First-principles data

With LAK, we obtain for SiGe in P3m1 a volume per atom of 22.1 Å³ per atom.

With HSE03, we obtain for Al2Si2O7 in Fd-3m (at 6 GPa) a calculated E_g^dir of 5.930 eV.

Calculations on NdFeCuSi3 in P-6m2 with PET-OMat-S (machine-learned potential) (remark: without LO-TO splitting) yield a highest phonon wavenumber at q = 0 (without LO–TO splitting) of 412 cm-1.

Calculations on AlB2-type niobium diboride in P6/mmm with GGA-PBE yield an electronic density of states near the Fermi level (within about 0.2 eV) of 0.355 states/eV per atom and a ⟨v_F⟩ of 8.051 10⁵ m/s.

With PBE+D3(BJ), we obtain for HfZrSnS6 in P3m1 (+2.25% biaxial strain in the (0001) plane) a lattice parameter a of 3.714 Å, a unit-cell parameter c of 17.07 Å, a calculated density of 4.729 g/cm3, a mean nearest-neighbor separation of 2.576 Å, a shortest bond length from Hf to its first coordination sphere of 2.561 Å and a longest center-to-vertex distance in the Hf coordination polyhedron of 2.561 Å.

Calculations on Cr9Os5Pt in Cmm2 with GGA-PBE yield a total magnetic moment per atom of 0.03 Bohr magnetons per atom.

With GGA-PBEsol, we obtain for a freestanding sheet of Bi2SSeTe (-1.5% biaxial strain in its plane) a mean nearest-neighbor separation of 2.867 Å, a thickness t measured between outermost atomic centres of 7.254 Å, a shortest bond length from Te to its first coordination sphere of 3.195 Å and a longest center-to-vertex distance in the Te coordination polyhedron of 3.195 Å.

Calculations on a freestanding sheet of Hf3S4Se2 (+0.75% biaxial strain in its plane) with GGA-PBE yield a harmonic mean of the directional hole effective masses of 0.226 m0, an energy relative to the unstrained structure of 0.810 meV per atom and a mean in-plane stress (σ_xx + σ_yy)/2 (negative in compression) of 0.664 N/m.

Experiment gives unstrained Sr3Ti2O7 (I4/mmm) a = 3.902, c = 20.371 Å (powder, X-ray diffraction). Calculations on Ruddlesden–Popper Sr3Ti2O7 (-1% biaxial strain in the (001) plane) with GGA-PBE yield a lattice parameter a of 3.895 Å, a unit-cell parameter c of 20.62 Å, a calculated density of 4.996 g/cm3, a mean nearest-neighbor separation of 2.119 Å, a shortest bond length from O to its first coordination sphere of 1.948 Å and a longest center-to-vertex distance in the O coordination polyhedron of 2.014 Å.

With GGA-PBE, we obtain for Na8InHg3Pb4 in P-6m2 (+3% biaxial strain in the (0001) plane, other dimensions held) a mean nearest-neighbor separation of 3.261 Å, a shortest bond length from Hg to its first coordination sphere of 3.124 Å and a longest center-to-vertex distance in the Hg coordination polyhedron of 3.763 Å.

As measured, unstrained FeGa3 (P42/mnm) has a volume of 16.12 Å³/atom (diffraction). With r²SCAN, we obtain for FeGa3 (iron trigallide) in P4_2/mnm (+1% biaxial strain in the (001) plane) a volume per atom of 15.7 Å³ per atom.

Measurements on GaAl2N3 (alloy, P63mc) find a band gap of 4.87 eV (film, optical transmittance and reflectance). With TASK, we obtain for GaAl2N3 in I-4m2 a calculated E_g^dir of 4.609 eV.

Calculations on SnPS3 in P2_1/c (+0.75% biaxial strain in the (001) plane) with PBE0@PBE yield a calculated E_g^dir of 3.318 eV.

When ZnO (P63mc) is measured, the highest zone-centre phonon is 552 cm⁻¹ (the silent B1 mode, at 10 K, by inelastic neutron scattering, on a single crystal). Calculations on rocksalt zinc oxide with SevenNet-l3i5+D3(BJ) (machine-learned potential) (remark: without LO-TO splitting) yield a highest phonon wavenumber at q = 0 (without LO–TO splitting) of 220 cm-1.

Calculations on ordered Na0.5Li0.5Ta0.5Nb0.5O3 in R3 with HSEsol yield a calculated E_g^dir of 4.660 eV.

Calculations on a freestanding sheet of MoZrSe2Te2 with MS2 (remark: doubtful) yield a work function Φ of 5.19 eV.

Calculations on ordered SrHf0.5Ti0.5O3 in Amm2 (-2.4% biaxial strain in the (010) plane) with GGA-PBEsol yield a lattice parameter a of 7.730 Å, a b of 5.791 Å, a unit-cell parameter c of 5.600 Å, a calculated density of 6.592 g/cm3, a mean nearest-neighbor separation of 2.053 Å and a shortest bond length from Sr to its first coordination sphere of 2.594 Å.

Measurements on WS2 (2H, P63/mmc) at ambient pressure find a density of 7.732 g/cm³ (calculated from X-ray cell). Calculations on WS2 (tungsten disulfide) in P6_3/mmc (at 3 GPa) with rev-vdW-DF2 yield a calculated density of 8.036 g/cm3, a mean nearest-neighbor separation of 2.407 Å and a shortest W–X distance (X any atom) of 2.407 Å.

In the lab, LiFeTiO4 (spinel, Fd-3m) shows a saturation moment per atom of 0.02 μB (quenched from 1000 °C). Calculations on LiFeTiO4 in Imma with r²SCAN yield a total magnetic moment per atom of 0.00 Bohr magnetons per atom.

With MACE-MPA-0 (machine-learned potential), we obtain for Be2CrCo in Fm-3m a B_0 of 170 GPa.

Calculations on ScTlSe2 in R-3m with RPBE yield a volume per atom of 28.2 Å³ per atom.

With PBE0@PBE, we obtain for YLuO3 in P3m1 (-3% biaxial strain in the (0001) plane) a calculated band-gap energy of 6.79 eV.

Calculations on NaBaF3 in Pm-3m with PBEsol+D3(BJ) yield a calculated E_g^dir of 6.095 eV.

With PBE+D3(BJ), we obtain for Cs4MgAs2Cl12 in R-3m a harmonic mean of the directional hole effective masses of 1.832 m0.